formula; symmetry; system; theory; remark; result; measured
InGa2Al3As6; P3m1; -; HSE06 hybrid DFT; -; atomic volume 23.7 Å³ per atom; -
Sr₆As₃P; Cm, No. 8; -; PBEsol+D3; doubtful: it includes the strain energy of another functional's geometry; heat of formation -1.13 eV atom⁻¹; -
Eu₃CaMg₂ intermetallic; P4/mmm, No. 123; -; r2SCAN meta-GGA; -; magnetization M 3.84 μB per atom; -
BSi2As; I-42d; -0.75% biaxial strain in the (001) plane; PET-MAD-S 1.6+D3(BJ) (machine-learned potential); without LO-TO splitting; ω_max(Γ) 756 cm-1; -
calcium zinc phosphide (Ca₃Zn₂P₄); C2/m, No. 12; -; r2SCAN meta-GGA; -; heat of formation -1.02 eV atom⁻¹; -
Ge₂N₂O; I4/mmm, No. 139; -; HSE06 hybrid DFT; doubtful; theoretical E_g (direct) 1.736 eV; -
Sn₃SSe₂; C2/c, No. 15; -; PET-OMAD-S (machine-learned potential); -; atomic volume 25.4 Å³ per atom; -
TiCuPt intermetallic; P6₃/mmc, No. 194; fixed TiIrPt cell; optB88-vdW; -; average DOS within approximately ±0.2 eV of the Fermi level 0.788 states/eV per atom; -
CdGePSb; I2₁2₁2₁, No. 24; -; MVS; -; theoretical VBM–CBM gap 0.88 eV; -
33R-SiC; -; +3% biaxial (0001) strain at constant perpendicular cell length; MEAM (force field); -; "energy relative to the unstrained structure 33.76 meV atom⁻¹; average in-plane stress (tensile positive) 16.41 GPa"; -
In3Al2PAs4; R3m; -; DFT (PBEsol); -; "aggregate shear-wave velocity V_S 2.594 km/s; θ_D^el 292.9 K"; -
mercury zinc telluride (HgZn₅Te₆); P3m1, No. 156; -; r2SCAN meta-GGA; without LO-TO splitting; ω_max(Γ) 197 cm-1; -
HfO2; P42/nmc; +1.5% biaxial strain in the (110) plane; DFT (PBEsol); -; "energy relative to the unstrained structure 6.033 meV atom⁻¹; average in-plane stress (tensile positive) 6.111 GPa"; -
pyrochlore Lu₂V₂O₇; -; under uniaxial strain of +2.4% in the [110] direction; PBEsol+U; -; highest spin magnetic moment among all atomic sites 1.044 Bohr magnetons; unstrained Lu2V2O7 (Fd-3m): ordered moment = 0.95 μB (powder, for V, 5 K, SQUID saturation moment per V)
CeTeH; P63/mmc; -; MACE-MPA-0 (machine-learned potential); -; "elastic tensor component C44 53.64 GPa; VRH Poisson's ratio 0.183; longitudinal sound velocity v_l (polycrystalline) 4.099 km/s; aggregate shear-wave velocity V_S 2.553 km/s; θ_D^el 302.3 K"; -
Al4P2AsSb; R3m; -; r²SCAN+D4; -; heat of formation -0.52 eV atom⁻¹; -
hafnium zirconium platinum sulfide (HfZrPtS₆); P3m1, No. 156; (0001) plane strained biaxially by +2.25%; HSE06+D3(BJ); without LO-TO splitting; ω_max(Γ) 359 cm-1; -
yttrium ruthenium phosphide (YRu₆P₄); P6̄m2, No. 187; -; MS-B86bl; -; atomic volume 13.9 Å³ per atom; -
Cd₂Hg₂SSe₃; P3m1, No. 156; -; MACE-MPA-0 (machine-learned potential); -; atomic volume 29.7 Å³ per atom; -
magnesium copper phosphide (MgCuP); P4/nmm, No. 129; -; r2SCAN meta-GGA; -; heat of formation -0.49 eV atom⁻¹; -
cubic Cs₂AgBiCl₆; -; -; SevenNet-0+D3(BJ) (machine-learned potential); without LO-TO splitting; ω_max(Γ) 271 cm-1; highest zone-centre phonon = 280 cm⁻¹ (single crystal, Raman spectroscopy at 532 nm)
Mg₃BN₃; P4/mmm, No. 123; +1.6% biaxial (001) strain at constant perpendicular cell length; DFT (PBEsol); -; "energy relative to the unstrained structure 4.735 meV atom⁻¹; average in-plane stress (tensile positive) 4.371 GPa"; -
In2Ga2N3As; Pmm2; +1.2% biaxial strain in the (010) plane; DFT (PBEsol); -; "average DOS within approximately ±0.2 eV of the Fermi level 0.117 states/eV per atom; energy relative to the unstrained structure 3.036 meV atom⁻¹; average in-plane stress (tensile positive) 2.538 GPa"; -
Zr2Cu3; P4/nmm; -; r²SCAN+SOC; -; heat of formation -0.13 eV atom⁻¹; -
titanium gallium carbide (Ti₃GaC₂); P6₃/mmc, No. 194; -; MS-B86bl; -; heat of formation -0.88 eV atom⁻¹; -
CoPtCu intermetallic; Imm2, No. 44; -; OFR2; -; "average DOS within approximately ±0.2 eV of the Fermi level 0.976 states/eV per atom; average Fermi velocity 2.957 10⁵ m/s; spin polarization near the Fermi level -67.32 %; highest spin magnetic moment among all atomic sites 1.852 Bohr magnetons"; -
SrRh₃Ga₂ intermetallic; P6/mmm, No. 191; -; DFT (PBEsol); -; K_0 137 GPa; -
SrZrAg₂Zn₂ intermetallic; P3̄m1, No. 164; -; GAM; -; average DOS within approximately ±0.2 eV of the Fermi level 0.725 states/eV per atom; -
Sb₂S₃; P1̄, No. 2; -; PET-OMat-S+D3(BJ) (machine-learned potential); -; atomic volume 25.9 Å³ per atom; Sb2S3 (Pnma): volume = 24.37 Å³/atom (diffraction)
HfZrAsP; P6₃mc, No. 186; -; HSE06 hybrid DFT; -; theoretical VBM–CBM gap 0.00 eV; -
In₂H₂O₂SeS; Pm, No. 6; -; HSE06 hybrid DFT; -; theoretical VBM–CBM gap 1.96 eV; -
LaAsTe; P4/nmm, No. 129; -; r2SCAN meta-GGA; -; heat of formation -1.43 eV atom⁻¹; -